DFT results

formula  space group  case  method  result  observed
Zn4S3Se  P3m1  -  PBE  atomic volume 21.0 Å³/atom  -
hexagonal MnFeGe2  #191  -  PET-OMat-S (machine-learned potential)  VRH shear modulus G 82.94 GPa; Hill Young's modulus EH 205.4 GPa; elastic constant C11 257.0 GPa; elastic constant C12 95.69 GPa; elastic constant C13 54.80 GPa; elastic constant C33 255.4 GPa  -
breithauptite (NiSb)  -  +2% biaxial strain parallel to (0001)  r2SCAN  atomic volume 17.5 Å³/atom  unstrained NiSb (P63/mmc): volume 17.22 Å³/atom (diffraction)
AgCuI2  -  two-dimensional crystal  PBE  valence band maximum below the vacuum level 5.11 eV  -